DFT results

In4BSb5 in #160 was studied in PET-OMat-S (machine-learned potential) (remark: without LO-TO splitting), where its highest phonon wavenumber at q = 0 (without LO–TO splitting) equals 502 1/cm.
MnPd2Ga in Fm-3m was studied in PBEsol (remark: without LO-TO splitting), where its highest phonon wavenumber at q = 0 (without LO–TO splitting) equals 221 1/cm.
Within HSE06+D3(BJ), POFCl2 in #14 (at 2 GPa) (remark: without LO-TO splitting) is found to have a highest phonon wavenumber at q = 0 (without LO–TO splitting) of 1352 1/cm.
Within r2SCAN, ZnSc4As4S in R3m (remark: without LO-TO splitting) is found to have a highest phonon wavenumber at q = 0 (without LO–TO splitting) of 378 1/cm.
SrAuAs in #187 (on the lattice of SrAuP) was studied in PBEsol (remark: without LO-TO splitting), where its highest phonon wavenumber at q = 0 (without LO–TO splitting) equals 223 1/cm.
Ga2NSb in #26 was studied in r2SCAN (remark: without LO-TO splitting), where its highest phonon wavenumber at q = 0 (without LO–TO splitting) equals 563 1/cm.
In2Ga2AsP2Sb in #3 was studied in SevenNet-l3i5 (machine-learned potential) (remark: without LO-TO splitting), where its highest phonon wavenumber at q = 0 (without LO–TO splitting) equals 311 1/cm.
Zr2N2Se in #194 was studied in HISS (remark: without LO-TO splitting), where its highest phonon wavenumber at q = 0 (without LO–TO splitting) equals 698 1/cm.
AgGa2S3I in Cm was studied in HSE06 (remark: without LO-TO splitting), where its highest phonon wavenumber at q = 0 (without LO–TO splitting) equals 368 1/cm.
Hf3CN2 in #71 was studied in PET-OMat-S (machine-learned potential) (remark: without LO-TO splitting), where its highest phonon wavenumber at q = 0 (without LO–TO splitting) equals 603 1/cm.
In4GaP4Sb in #44 (at 1.5 GPa) was studied in GFN1-xTB (tight binding) (remark: without LO-TO splitting), where its highest phonon wavenumber at q = 0 (without LO–TO splitting) equals 364 1/cm.
Within MACE-MPA-0 (machine-learned potential), WRu3N4 in #25 (remark: without LO-TO splitting) is found to have a highest phonon wavenumber at q = 0 (without LO–TO splitting) of 567 1/cm.
As measured, CrSi2 (P6222) has a highest zone-centre phonon of 456 cm⁻¹ (the highest Raman-active mode, at 295 K, by Raman spectroscopy, on a single crystal). Within HSE06, C40 CrSi2 in P6222 (+4.5% uniaxial strain along [11-20], other dimensions held) (remark: without LO-TO splitting) is found to have a highest phonon wavenumber at q = 0 (without LO–TO splitting) of 495 1/cm.
Within MACE-MPA-0 (machine-learned potential), LiAgCdSiSe3Te in #1 (remark: without LO-TO splitting) is found to have a highest phonon wavenumber at q = 0 (without LO–TO splitting) of 362 1/cm.
Within EAM (force field), TaNi2Al in #225 (-0.5% biaxial strain in the (001) plane) (remark: without LO-TO splitting) is found to have a highest phonon wavenumber at q = 0 (without LO–TO splitting) of 276 1/cm.
Within MACE-MPA-0 (machine-learned potential), Ga3AlSbAs3 in #25 (remark: without LO-TO splitting) is found to have a highest phonon wavenumber at q = 0 (without LO–TO splitting) of 320 1/cm.
Cu4SiP in #166 was studied in PET-OMat-S (machine-learned potential) (remark: without LO-TO splitting), where its highest phonon wavenumber at q = 0 (without LO–TO splitting) equals 334 1/cm.
Within rVV10, FeC2N2SeS in Cm (remark: not the ground state; without LO-TO splitting) is found to have a highest phonon wavenumber at q = 0 (without LO–TO splitting) of 2047 1/cm.
Within r2SCAN, LaAuTe2 in C2/m (remark: without LO-TO splitting) is found to have a highest phonon wavenumber at q = 0 (without LO–TO splitting) of 183 1/cm.
Within PBEsol, WAl5 in #155 (+3.6% uniaxial strain along [1-100]) (remark: without LO-TO splitting) is found to have a highest phonon wavenumber at q = 0 (without LO–TO splitting) of 403 1/cm.
TaNb2Cr2Mo in Cmmm (+1.2% biaxial strain in the (010) plane) was studied in r2SCAN (remark: without LO-TO splitting), where its highest phonon wavenumber at q = 0 (without LO–TO splitting) equals 253 1/cm.
Within MACE-MPA-0 (machine-learned potential), LiLaSTe in #156 (remark: without LO-TO splitting) is found to have a highest phonon wavenumber at q = 0 (without LO–TO splitting) of 332 1/cm.
In3BP4 in #25 was studied in GFN1-xTB (tight binding) (remark: without LO-TO splitting), where its highest phonon wavenumber at q = 0 (without LO–TO splitting) equals 612 1/cm.
Within LDA, CsRbK2ZnSb2 in #160 (remark: without LO-TO splitting) is found to have a highest phonon wavenumber at q = 0 (without LO–TO splitting) of 294 1/cm.
Within PET-OMat-S (machine-learned potential), CoNiHg2 in #123 (remark: not the ground state; without LO-TO splitting) is found to have a highest phonon wavenumber at q = 0 (without LO–TO splitting) of 175 1/cm.
Within LDA, NiGaSn in #216 (remark: without LO-TO splitting) is found to have a highest phonon wavenumber at q = 0 (without LO–TO splitting) of 209 1/cm.
Within PET-OMAD-S (machine-learned potential), WTi2Al in #131 (remark: without LO-TO splitting) is found to have a highest phonon wavenumber at q = 0 (without LO–TO splitting) of 322 1/cm.
Sb2S2Te in #12 was studied in rev-vdW-DF2 (remark: without LO-TO splitting), where its highest phonon wavenumber at q = 0 (without LO–TO splitting) equals 254 1/cm.
Within HSE06, Zr2IrCo3 in R-3m (remark: without LO-TO splitting) is found to have a highest phonon wavenumber at q = 0 (without LO–TO splitting) of 308 1/cm.
Within HSE06, Ca2Pd2Sn in #71 (remark: without LO-TO splitting) is found to have a highest phonon wavenumber at q = 0 (without LO–TO splitting) of 194 1/cm.
Within PET-OMAD-S (machine-learned potential), Zr4CuGa in #97 (remark: without LO-TO splitting) is found to have a highest phonon wavenumber at q = 0 (without LO–TO splitting) of 257 1/cm.
HfZr3Se6Te2 in #156 (+1.5% biaxial strain in the (0001) plane, other dimensions held) was studied in rVV10 (remark: without LO-TO splitting), where its highest phonon wavenumber at q = 0 (without LO–TO splitting) equals 232 1/cm.